Calculated properties

| formula | symmetry | system | measured | method | remark | result |
|---|---|---|---|---|---|---|
| wurtzite cadmium oxide | - | - | CdO (rock-salt, Fm-3m): density 8.15 g/cm³ | PBEsol | - | unit-cell edge length a 3.637 Å; c 5.687 Å; mass density 6.544 g cm⁻³; average nearest-neighbour interatomic distance 2.192 Å; mean bond length at the O site for 4-fold coordination 2.198 Å |
| Si4Ge3Sn | R3m | - | - | r2SCAN | - | unit-cell edge length a 3.999 Å; c 39.41 Å; mass density 4.097 g cm⁻³; average nearest-neighbour interatomic distance 2.424 Å |
| germanium difluoride | P2₁2₁2₁, #19 | - | volume 16.73 Å³/atom (diffraction) | r2SCAN+rVV10 | - | atomic volume 15.3 Å3/atom |
| VNi₂Zn | P4/mmm, #123 | - | - | MACE-MPA-0 (machine-learned potential) | - | elastic constant C44 105.4 GPa; Hill-averaged Poisson ratio 0.313; longitudinal sound speed in the polycrystalline material 5.677 km/s; transverse elastic wave velocity in the polycrystal 2.959 km/s; Debye temperature from elastic wave velocities 429.4 K |
| chromium hexafluoride | R-3, #148 | under 4 GPa | - | vdW-DF3-opt2 | without LO-TO splitting | top zone-centre optical mode 707 cm⁻¹ |
| Ta₃C₂ | R-3c, #167 | - | - | SCAN+rVV10 | - | formation energy from the elements -0.60 eV/atom |
| PtAu2In | P4/mmm | - | - | LDA | doubtful: it includes the strain energy of another functional's geometry | formation energy from the elements -0.21 eV/atom |
| In₂SnBi₂ | C2/m, #12 | - | - | r2SCAN+SOC | - | formation energy from the elements 0.12 eV/atom |
| w-boron nitride | P6₃mc, #186 | - | - | r2SCAN | - | highest zone-center phonon frequency of the computed cell 1143 cm⁻¹ |
| Y2ScInN4 | Pmmm | - | - | LDA (VWN) | - | calculated energy gap 0.61 eV |
| BeZn₃S₂Se₂ | Amm2, #38 | - | - | MGGAC | - | harmonic average of the effective mass of holes over crystal directions 0.460 m_e |
| RhPdZnAl | P4mm, #99 | under 6 GPa | - | PBEsol | - | DOS near E_F (about ±0.2 eV) 0.289 states/eV per atom; average v_F 6.143 10⁵ m/s |